hexagonal Ga4Hf5 in P63/mcm, No. 193, on the lattice of Hf5Al4 by DFT-r2SCAN → mean distance to the nearest neighbour 2.783 Å, mean distance from the Ga site to its first shell of neighbours 2.889 Å
monoclinic Ag2Mn in C2/m, No. 12, +1% biaxial strain in the (010) plane by PBEsol+DMFT → largest lasting moment of a d shell in the paramagnet 3.792 μB, largest instantaneous moment of a d shell 3.872 μB
chalcopyrite AgGaS2 in I-42d, +3% uniaxial strain along [100] by SOGGA11 → volume 22.8 Å³/atom [experimental value: unstrained AgGaS2 (I-42d): volume 21.15 Å³/atom (diffraction)]
monoclinic ordered Co3Al2.5Ga1.5 in Pm, No. 6, Pm order with 75% unlike pairs by vdW-DF3-opt1 → density of states within about 0.4 eV of the Fermi level 0.698 states/eV per atom
hexagonal Ni3TiGe2 in P63/mmc, No. 194, -2.4% uniaxial strain along [0001] by DFT-PBEsol → volume 12.2 Å³/atom
tetragonal TaRuPb2O6 in P4/mmm, No. 123, at 5 GPa by DFT-r2SCAN → lattice constant a 3.990 Å, lattice constant c 7.952 Å, density 10.39 g/cm³, mean distance to the nearest neighbour 2.113 Å, shortest distance from Ru to its first shell of neighbours 1.995 Å, longest distance from Ru to its first shell of neighbours 2.025 Å
monoclinic C8H18As2O4 in C2/m, No. 12 by r²SCAN+D3(BJ) → volume 10.4 Å³/atom
cubic Pt12Zn3Mn in Im-3m, No. 229 by optB88-vdW → density of states within about 0.4 eV of the Fermi level 0.783 states/eV per atom, spin polarisation near the Fermi level 9.30 %, largest spin moment on one atom 3.602 μB
rhombohedral SnNiIrZr in R3m, No. 160, -1.2% uniaxial strain along [11-20] by PET-MAD-S 1.6 (machine-learned potential) → volume 16.9 Å³/atom
cubic MoTa in Fd-3m, No. 227, on the lattice of WMo by PET-OMat-S (machine-learned potential) → shear modulus (Hill average) 79.64 GPa, Young's modulus (Hill average) 218.4 GPa, elastic constant C11 394.7 GPa, elastic constant C12 226.0 GPa, elastic constant C44 76.67 GPa, Poisson's ratio (Hill average) 0.371
tetragonal Pb7Ir2Ca in I4/mmm, No. 139 by DFT-HSE06 → volume 26.0 Å³/atom
rhombohedral InBiS3 in R3m, No. 160 by DFT (LDA) → electron effective mass 0.25 m_e
KRb5Ag2Br4 in C2/m, -2.25% uniaxial strain along [100], other dimensions held by DFT-r2SCAN → energy relative to the unstrained cell 1.343 meV/atom, uniaxial stress, positive in tension -0.461 GPa
tetragonal Ga3AgFe2 in P4/mmm, No. 123, spins alternating (110) planes by DFT-PBEsol → density of states within about 0.4 eV of the Fermi level 0.770 states/eV per atom, largest spin moment on one atom 0.972 μB, energy relative to the ferromagnetic start -5.58 meV per Fe atom
monoclinic PdHfZr2Si4 in Pm, No. 6, +3.6% uniaxial strain along [100] by MACE-MPA-0 (machine-learned potential) → volume 17.2 Å³/atom
trigonal Cd2KCsAs2 in P3m1, No. 156 by HSEsol → theoretical band gap 0.19 eV
tetragonal NiPt2Mg in P4/mmm, No. 123, spins alternating (100) planes by PBEsol+SOC (remark: doubtful) → density of states within about 0.4 eV of the Fermi level 0.977 states/eV per atom, largest spin moment on one atom 0.001 μB, energy relative to the ferromagnetic start 2.97 meV per Ni atom
BaCu2S2 in I4/mmm, -0.75% uniaxial strain along [110] by vdW-DF-cx → volume 18.8 Å³/atom [experimental value: unstrained BaCu2S2 (Pnma): volume 19.51 Å³/atom (diffraction)]
monoclinic GaCdAgTe2Se in Cc, No. 9, -3% biaxial strain in the (100) plane by DFT-HSE06 → theoretical band gap 0.99 eV
monoclinic CF4 in C2/c, No. 15, at 4 GPa by DFT-r2SCAN → theoretical smallest direct gap 11.19 eV
cubic BiNa2Cs in Fm-3m, No. 225 by OFR2 → electron effective mass 0.05 m_e
In7P3As3Sb in Imm2 by GW (G0W0@r²SCAN) → theoretical band gap 0.50 eV
SrPbF6 in R-3, on the lattice of BaPbF6 by HSE06+BSE → binding energy of the lowest direct exciton 2.361 eV, energy of the lowest bright exciton 3.057 eV, refractive index at 589 nm with excitons 1.718
2H-CuAlO2 in P63/mmc, +6.75% shear strain between [1-100] and [0001] by PET-MAD-S 1.6 (machine-learned potential) → energy relative to the unstrained cell 6.916 meV/atom, shear stress 3.261 GPa